Relaxed structures from a DFT study of interstitial Pd in ZnSe (F-43m)

They can include metastable forms and reference structures, such as a clean host or a free molecule. Learned potentials proposed many of the starting structures, and made any amorphous part.

A periodic cell (PdSe27Zn27, charge +2), relaxed in HSE06 with forces of up to 0.10 eV/Å left:
55
Lattice="-8.4998 0 8.4998 0 8.4998 8.4998 -8.4998 8.4998 0" pbc="T T T"
Zn -2.778 0.218 2.781
Zn -5.683 2.884 2.828
Zn -2.814 5.611 2.826
Zn -5.711 8.314 2.792
Se -4.25 4.241 4.253
Se -7.146 6.977 4.262
Se -9.84 10.016 4.263
Zn -8.504 8.494 5.614
Zn -5.724 0.218 5.72
Zn -2.818 2.883 5.675
Zn -5.688 5.61 5.678
Zn -11.334 6.006 5.683
Zn -2.784 8.31 5.716
Zn -5.684 11.002 5.703
Se -7.113 4.212 7.102
Se -4.266 6.973 7.14
Se -9.87 7.145 7.137
Se -7.13 9.821 7.139
Se -9.887 12.761 7.11
Se -12.734 10.019 7.15
Zn -8.499 0.004 8.502
Zn -8.501 5.637 8.501
Zn -11.396 8.495 8.498
Zn -5.605 8.494 8.507
Zn -8.499 11.334 8.503
Zn -14.216 11.348 8.585
Zn -11.284 14.175 8.565
Se -9.886 4.213 9.903
Se -12.733 6.974 9.867
Se -7.132 7.144 9.868
Se -15.553 9.845 9.945
Se -9.868 9.821 9.868
Se -4.264 10.022 9.853
Se -7.112 12.765 9.897
Se -9.946 15.644 9.941
Se -12.728 12.731 10.116
Zn -5.665 6 11.312
Zn -11.316 11.002 11.302
Zn -16.893 11.349 11.293
Zn -8.577 14.181 11.281
Zn -8.497 8.494 11.391
Se -9.85 6.974 12.744
Se -7.16 10.019 12.742
Se -10.139 12.736 12.728
Se -12.753 15.885 12.748
Se -12.746 9.626 12.758
Se -15.359 12.733 12.778
Pd -12.75 12.752 12.752
Zn -8.61 11.351 14.209
Zn -16.921 14.176 14.222
Se -12.769 12.734 15.388
Se -9.944 9.845 15.563
Se -15.553 15.643 15.562
Zn -11.286 11.352 16.914
Zn -14.216 14.177 16.938

A periodic cell (PdSe27Zn27, charge +1, net moment 1 μB), relaxed in HSE06:
55
Lattice="-8.4998 0 8.4998 0 8.4998 8.4998 -8.4998 8.4998 0" pbc="T T T"
Zn 0.001 0.002 0.002
Zn -2.797 0.124 2.8
Zn -5.677 2.866 2.828
Zn -2.824 5.638 2.83
Zn -5.697 8.385 2.806
Se -4.25 4.243 4.253
Se -7.118 7.018 4.257
Se -9.878 9.97 4.258
Zn -8.5 8.499 5.625
Zn -5.705 0.125 5.702
Zn -2.824 2.865 5.675
Zn -5.677 5.638 5.674
Zn -11.305 5.892 5.708
Zn -2.799 8.383 5.701
Zn -5.7 11.121 5.713
Se -7.097 4.225 7.094
Se -4.255 7.017 7.117
Se -9.873 7.136 7.133
Se -7.122 9.85 7.128
Se -12.742 9.97 7.117
Se -9.899 12.758 7.098
Zn -8.501 5.638 8.501
Zn -11.38 8.5 8.502
Zn -5.62 8.499 8.502
Zn -14.193 11.339 8.545
Zn -8.499 11.351 8.502
Zn -11.306 14.163 8.542
Se -9.901 4.226 9.911
Se -12.742 7.018 9.889
Se -7.129 7.136 9.872
Se -15.565 9.874 9.934
Se -9.876 9.851 9.878
Se -4.257 9.972 9.886
Se -7.099 12.761 9.908
Se -9.93 15.611 9.93
Se -12.746 12.742 9.999
Zn -5.698 5.887 11.292
Zn -11.301 11.121 11.29
Zn -16.945 11.34 11.312
Zn -8.55 14.165 11.309
Zn -8.5 8.5 11.379
Se -9.878 7.016 12.749
Se -7.121 9.973 12.747
Se -10.013 12.743 12.747
Se -12.753 15.772 12.749
Se -12.747 9.725 12.755
Se -15.485 12.742 12.757
Pd -12.75 12.759 12.752
Zn -8.556 11.342 14.191
Zn -16.949 14.163 14.195
Se -12.752 12.743 15.505
Se -9.931 9.875 15.574
Se -15.568 15.61 15.574
Zn -11.308 11.341 16.957
Zn -14.193 14.164 16.962

A periodic cell (PdSe27Zn27), relaxed in HSE06:
55
Lattice="-8.4998 0 8.4998 0 8.4998 8.4998 -8.4998 8.4998 0" pbc="T T T"
Zn -2.74 2.735 0.039
Zn -5.649 5.653 0.024
Zn -2.736 0.021 2.742
Zn -0.033 2.734 2.746
Zn -5.66 2.831 2.834
Zn -8.484 5.656 2.84
Zn -2.832 5.663 2.834
Zn -5.657 8.489 2.842
Se -4.248 4.243 4.252
Se -7.082 7.077 4.257
Se -9.912 9.898 4.251
Zn -5.66 0.026 5.661
Zn -8.492 2.842 5.663
Zn -2.832 2.831 5.662
Zn -11.242 5.725 5.707
Zn -5.668 5.666 5.67
Zn -0.022 5.658 5.654
Zn -8.497 8.501 5.664
Zn -2.84 8.491 5.66
Zn -5.72 11.243 5.712
Se -7.086 4.251 7.09
Se -9.9 7.124 7.129
Se -4.253 7.079 7.087
Se -12.748 9.923 7.089
Se -7.122 9.902 7.126
Se -9.924 12.74 7.085
Zn -5.662 2.841 8.493
Zn -8.505 5.659 8.508
Zn -2.837 5.659 8.487
Zn -11.347 8.536 8.535
Zn -5.66 8.504 8.501
Zn -8.533 11.351 8.535
Se -9.912 4.234 9.92
Se -12.744 7.081 9.93
Se -7.126 7.125 9.904
Se -15.559 9.871 9.884
Se -4.242 9.899 9.92
Se -7.081 12.738 9.928
Se -12.764 12.763 9.9
Se -9.875 15.546 9.88
Se -9.959 9.957 9.962
Zn -5.707 5.721 11.242
Zn -8.533 8.537 11.348
Zn -11.392 11.393 11.394
Se -9.927 7.082 12.748
Se -15.746 12.713 12.673
Se -12.707 15.738 12.697
Se -12.767 9.893 12.769
Se -7.087 9.924 12.752
Se -9.897 12.764 12.767
Pd -13.562 13.544 13.573
Se -9.879 9.871 15.565
Se -15.547 15.539 15.553
Se -12.672 12.702 15.753
Zn -16.951 16.952 16.955

A periodic cell (PdSe27Zn27, charge +3, net moment 1 μB), relaxed in HSE06:
55
Lattice="-8.4998 0 8.4998 0 8.4998 8.4998 -8.4998 8.4998 0" pbc="T T T"
Zn -2.778 2.783 0.225
Zn -5.701 5.712 0.205
Zn -5.685 2.822 2.888
Zn -2.82 5.696 2.892
Se -7.102 7.106 4.213
Se -9.888 9.876 4.229
Se -4.248 4.237 4.253
Zn -2.815 2.821 5.617
Zn -5.68 5.695 5.611
Zn -8.496 8.503 5.649
Zn -11.321 5.684 5.991
Zn -5.682 11.341 6.025
Se -7.155 4.258 6.966
Se -4.264 7.144 6.974
Se -12.73 9.836 6.98
Se -9.857 12.719 6.991
Se -9.867 7.109 7.156
Se -7.121 9.857 7.156
Zn -5.722 2.787 8.278
Zn -2.796 5.716 8.294
Zn -8.5 5.611 8.504
Zn -11.383 8.502 8.5
Zn -5.615 8.5 8.506
Zn -8.501 11.378 8.502
Zn -8.498 16.995 8.5
Se -12.779 12.75 9.601
Se -15.565 9.943 9.845
Se -9.947 15.547 9.843
Se -7.132 7.111 9.852
Se -9.877 9.86 9.852
Se -9.844 4.255 10.039
Se -12.734 7.142 10.027
Se -4.267 9.834 10.028
Se -7.14 12.718 10.012
Zn -5.679 5.684 11.019
Zn -11.323 11.347 10.974
Zn -14.213 8.608 11.329
Zn -8.568 14.227 11.316
Zn -11.278 16.917 11.334
Zn -8.506 8.506 11.358
Zn -16.902 11.295 11.352
Se -12.751 10.125 12.75
Se -10.121 12.737 12.728
Se -9.898 7.107 12.792
Se -7.111 9.877 12.778
Se -15.376 12.731 12.779
Pd -12.748 12.735 12.753
Se -12.746 15.36 12.757
Zn -11.291 8.614 14.168
Zn -8.602 11.299 14.15
Zn -16.93 14.226 14.182
Zn -14.223 16.918 14.171
Se -9.932 9.94 15.659
Se -15.55 15.544 15.661
Se -12.721 12.74 15.901

A periodic cell (PdSe27Zn27, charge +3, net moment 1 μB), relaxed in DD-RSH-CAM:
55
Lattice="-8.4998 0 8.4998 0 8.4998 8.4998 -8.4998 8.4998 0" pbc="T T T"
Zn -8.498 8.499 0.001
Zn -2.771 2.781 0.23
Zn -5.707 5.716 0.209
Zn -5.684 2.826 2.883
Zn -2.821 5.694 2.891
Se -7.1 7.101 4.212
Se -9.892 9.882 4.229
Se -4.249 4.236 4.253
Zn -2.817 2.825 5.623
Zn -5.679 5.694 5.613
Zn -8.496 8.5 5.638
Zn -11.308 5.69 6
Zn -5.682 11.325 6.036
Se -7.16 4.258 6.958
Se -4.262 7.149 6.969
Se -12.732 9.834 6.975
Se -9.851 12.721 6.989
Se -9.859 7.119 7.159
Se -7.127 9.848 7.154
Zn -5.728 2.784 8.274
Zn -2.791 5.72 8.291
Zn -8.5 5.604 8.503
Zn -11.39 8.5 8.501
Zn -5.608 8.499 8.505
Zn -8.5 11.376 8.502
Se -12.781 12.752 9.598
Se -7.141 7.121 9.848
Se -15.564 9.944 9.842
Se -9.947 15.55 9.839
Se -9.871 9.851 9.852
Se -9.839 4.255 10.047
Se -12.736 7.146 10.033
Se -4.266 9.832 10.032
Se -7.147 12.721 10.016
Zn -5.693 5.693 11.009
Zn -11.322 11.331 10.963
Zn -14.216 8.609 11.333
Zn -8.578 14.225 11.32
Zn -11.277 16.912 11.339
Zn -8.505 8.504 11.369
Zn -16.896 11.292 11.357
Se -12.751 10.139 12.749
Se -10.139 12.739 12.725
Se -9.899 7.101 12.793
Se -7.107 9.883 12.779
Se -15.361 12.733 12.781
Pd -12.749 12.739 12.752
Se -12.746 15.353 12.756
Zn -8.606 11.297 14.145
Zn -11.287 8.614 14.164
Zn -16.92 14.224 14.18
Zn -14.222 16.913 14.166
Se -9.934 9.943 15.661
Se -15.551 15.547 15.665
Se -12.72 12.741 15.905

A periodic cell (PdSe27Zn27, charge +2), relaxed in DD-RSH-CAM:
55
Lattice="-8.4998 0 8.4998 0 8.4998 8.4998 -8.4998 8.4998 0" pbc="T T T"
Zn -2.774 0.237 2.778
Zn -5.681 2.887 2.825
Zn -2.813 5.608 2.821
Zn -5.716 8.287 2.788
Se -4.249 4.246 4.253
Se -7.155 6.966 4.269
Se -9.835 10.028 4.272
Zn -8.503 8.494 5.612
Zn -5.728 0.236 5.723
Zn -2.819 2.885 5.679
Zn -5.688 5.608 5.683
Zn -11.332 6.025 5.68
Zn -2.779 8.283 5.721
Zn -5.681 10.98 5.697
Se -7.116 4.211 7.106
Se -9.869 7.144 7.135
Se -7.127 9.829 7.135
Se -9.884 12.765 7.109
Se -4.268 6.964 7.151
Se -12.73 10.025 7.159
Zn -8.499 0.007 8.503
Zn -8.501 5.636 8.501
Zn -11.395 8.495 8.499
Zn -5.603 8.494 8.504
Zn -8.5 11.338 8.503
Zn -14.216 11.349 8.593
Zn -11.279 14.167 8.577
Se -4.27 10.028 9.845
Se -9.883 4.21 9.899
Se -12.73 6.967 9.856
Se -7.131 7.146 9.867
Se -15.546 9.836 9.946
Se -9.87 9.828 9.873
Se -7.114 12.767 9.896
Se -9.951 15.656 9.94
Se -12.729 12.735 10.143
Zn -5.671 6.018 11.317
Zn -11.317 10.98 11.309
Zn -16.889 11.345 11.289
Zn -8.587 14.177 11.275
Zn -8.498 8.493 11.395
Se -9.843 6.963 12.739
Se -7.165 10.03 12.732
Se -10.156 12.741 12.729
Se -12.753 15.913 12.747
Se -12.745 9.595 12.756
Se -15.342 12.735 12.777
Pd -12.75 12.752 12.752
Zn -8.614 11.348 14.212
Zn -16.91 14.173 14.228
Se -12.768 12.74 15.361
Se -9.949 9.837 15.561
Se -15.55 15.656 15.563
Zn -11.286 11.351 16.907
Zn -14.221 14.17 16.928

A periodic cell (PdSe27Zn27, charge +1, net moment 1 μB), relaxed in DD-RSH-CAM:
55
Lattice="-8.4998 0 8.4998 0 8.4998 8.4998 -8.4998 8.4998 0" pbc="T T T"
Zn -8.499 8.5 0.003
Zn -2.798 0.123 2.801
Zn -5.676 2.864 2.829
Zn -2.823 5.638 2.828
Zn -5.698 8.384 2.807
Se -4.249 4.246 4.253
Se -7.119 7.018 4.258
Se -9.878 9.971 4.26
Zn -8.499 8.499 5.623
Zn -5.703 0.123 5.701
Zn -2.825 2.863 5.675
Zn -5.678 5.638 5.676
Zn -11.296 5.892 5.715
Zn -2.798 8.382 5.701
Zn -5.706 11.119 5.717
Se -7.098 4.224 7.095
Se -4.256 7.017 7.118
Se -9.869 7.136 7.134
Se -7.121 9.855 7.127
Se -12.741 9.97 7.119
Se -9.901 12.759 7.095
Zn -8.501 5.633 8.501
Zn -11.381 8.499 8.503
Zn -5.617 8.499 8.5
Zn -14.19 11.341 8.547
Zn -8.5 11.355 8.502
Zn -11.307 14.159 8.544
Se -9.901 4.224 9.911
Se -12.742 7.019 9.888
Se -7.131 7.138 9.869
Se -15.565 9.874 9.932
Se -9.877 9.855 9.879
Se -4.258 9.972 9.885
Se -7.097 12.761 9.91
Se -9.932 15.613 9.931
Se -12.747 12.744 10.003
Zn -5.709 5.887 11.284
Zn -11.294 11.12 11.286
Zn -16.943 11.34 11.314
Zn -8.552 14.161 11.31
Zn -8.502 8.499 11.382
Se -9.878 7.016 12.748
Se -7.122 9.973 12.745
Se -10.014 12.746 12.748
Se -12.753 15.765 12.749
Se -12.746 9.73 12.755
Se -15.485 12.744 12.757
Pd -12.75 12.758 12.751
Zn -8.558 11.342 14.189
Zn -16.947 14.16 14.194
Se -12.752 12.746 15.501
Se -9.931 9.875 15.574
Se -15.566 15.613 15.574
Zn -11.31 11.342 16.955
Zn -14.191 14.16 16.959

A periodic cell (PdSe27Zn27), relaxed in DD-RSH-CAM:
55
Lattice="-8.4998 0 8.4998 0 8.4998 8.4998 -8.4998 8.4998 0" pbc="T T T"
Zn -2.741 2.736 0.035
Zn -5.641 5.646 0.02
Zn -2.74 0.02 2.745
Zn -0.03 2.736 2.746
Zn -5.658 2.831 2.836
Zn -8.485 5.655 2.843
Zn -2.832 5.66 2.836
Zn -5.657 8.489 2.845
Se -4.249 4.244 4.254
Se -7.081 7.077 4.258
Se -9.911 9.901 4.25
Zn -0.019 5.651 5.645
Zn -5.654 0.023 5.654
Zn -8.494 2.845 5.664
Zn -2.833 2.831 5.661
Zn -11.245 5.731 5.716
Zn -5.666 5.664 5.67
Zn -8.496 8.499 5.664
Zn -2.843 8.492 5.661
Zn -5.724 11.247 5.719
Se -7.086 4.253 7.09
Se -9.897 7.131 7.137
Se -4.255 7.078 7.086
Se -12.748 9.925 7.089
Se -7.129 9.898 7.133
Se -9.924 12.741 7.084
Zn -5.662 2.844 8.495
Zn -8.506 5.659 8.508
Zn -2.841 5.658 8.488
Zn -11.349 8.536 8.536
Zn -5.659 8.503 8.501
Zn -8.534 11.351 8.536
Se -9.914 4.235 9.92
Se -12.744 7.081 9.932
Se -7.133 7.133 9.898
Se -15.556 9.869 9.881
Se -4.242 9.902 9.919
Se -7.08 12.739 9.928
Se -12.768 12.767 9.911
Se -9.873 15.546 9.879
Se -9.959 9.957 9.961
Zn -5.716 5.729 11.246
Zn -8.534 8.536 11.351
Zn -11.389 11.391 11.39
Se -9.93 7.084 12.749
Se -15.73 12.7 12.666
Se -12.697 15.723 12.689
Se -12.769 9.904 12.772
Se -7.087 9.927 12.752
Se -9.908 12.767 12.771
Pd -13.574 13.554 13.585
Se -15.543 15.536 15.548
Se -9.876 9.869 15.562
Se -12.665 12.691 15.735
Zn -16.949 16.949 16.952

A periodic cell (PdSe27Zn27, charge +1, net moment 1 μB), relaxed in r2SCAN:
55
Lattice="-8.4998 0 8.4998 0 8.4998 8.4998 -8.4998 8.4998 0" pbc="T T T"
Zn -2.792 2.792 0.13
Zn -5.703 5.704 0.121
Zn -5.678 2.829 2.862
Zn -2.829 5.682 2.865
Se -4.251 4.246 4.244
Se -7.098 7.093 4.232
Se -9.908 9.899 4.237
Zn -2.831 2.831 5.636
Zn -5.673 5.678 5.631
Zn -8.501 8.503 5.644
Zn -11.309 5.697 5.873
Zn -5.69 11.324 5.885
Se -7.117 4.257 7.02
Se -4.261 7.114 7.024
Se -12.742 9.874 7.02
Se -9.882 12.736 7.023
Se -9.884 7.11 7.13
Se -7.113 9.883 7.124
Zn -5.707 2.796 8.37
Zn -2.807 5.698 8.378
Zn -8.505 5.625 8.496
Zn -11.375 8.503 8.498
Zn -5.628 8.507 8.495
Zn -0.003 8.5 8.5
Zn -8.501 11.374 8.497
Se -12.774 12.751 9.708
Se -7.12 7.11 9.855
Se -15.575 9.927 9.879
Se -9.888 9.882 9.866
Se -9.935 15.564 9.877
Se -9.887 4.257 9.976
Se -12.742 7.113 9.971
Se -4.261 9.879 9.973
Se -7.119 12.736 9.97
Zn -5.702 5.7 11.134
Zn -11.31 11.32 11.123
Zn -14.194 8.547 11.33
Zn -8.503 8.502 11.343
Zn -16.966 11.307 11.331
Zn -8.543 14.197 11.328
Zn -11.307 16.962 11.328
Se -12.751 9.983 12.749
Se -15.523 12.739 12.746
Se -9.982 12.743 12.75
Se -12.75 15.515 12.746
Se -9.902 7.096 12.762
Se -7.1 9.896 12.757
Pd -12.753 12.755 12.758
Zn -11.308 8.544 14.165
Zn -5.701 8.462 14.164
Zn -8.538 11.306 14.164
Zn -16.963 14.198 14.165
Se -9.926 9.924 15.615
Se -15.572 15.566 15.617
Se -12.73 12.747 15.798
